DFT results

* Rh₇Si in Fm-3m, #225: N12 incompressibility 268 GPa
* RuIrNi2Cu8 in I4/mmm: HSE06 hybrid DFT volume per atom 12.0 Å³ per atom
* AgIn in P4mm, started as Cmm2: SCAN (remark: doubtful: it includes the strain energy of another functional's geometry) formation enthalpy 0.02 eV atom⁻¹
* TaZr₂TiN₂ in Amm2, #38: SCAN reflectivity R(λ = 589 nm) 49.84 %, refractive index n (λ = 589 nm) 3.309, imaginary part of the refractive index at 589 nm 2.797, refractive index n (λ = 193 nm) 1.879, imaginary part of the refractive index at 193 nm 2.110
* Cs5AuO2Te in P4/mmm, +0.75% uniaxial strain along [001]: revTPSS (remark: doubtful) m_h* (harmonic average over directions) 1.877 mₑ
* ScTiPbN in P-6m2, #187: HSE06 hybrid DFT (remark: doubtful: it includes the strain energy of another functional's geometry) energy measured from that of the P-3m1 ordering with an unlike-pair fraction of 0% 21.32 meV per atom
* As2SSe2 in C2/m: rev-vdW-DF2 formation enthalpy -0.16 eV atom⁻¹
* SeO₂ in Pmc2₁, #26, -2% biaxial strain in the (010) plane: DSH calculated lowest direct band-gap energy E_dir 6.836 eV, optical transition energy (median) 10.16 eV
* ScHf₃C₂Se₂ in P3m1, #156: r2SCAN meta-GGA density of states within about 0.2 eV of the Fermi energy 0.302 states/eV per atom
* Ag5Al4 in P-1, +0.75% uniaxial strain along [001]: v2-sregTM density of states within about 0.2 eV of the Fermi energy 0.218 states/eV per atom
* Ag₃PS₄ in Pmn2₁, #31, -1.2% uniaxial strain along [010]: mTASK calculated band-gap energy 2.56 eV; vs experiment: unstrained Ag3PS4 (Pmn21): band gap 2.43 eV (powder, diffuse reflectance)
* In₂Al₅P₄As₃ in R3m, #160: PET-MAD-S 1.6 (machine-learned potential) softest optical mode frequency at q = 0 (negative if unstable) 32.12 cm-1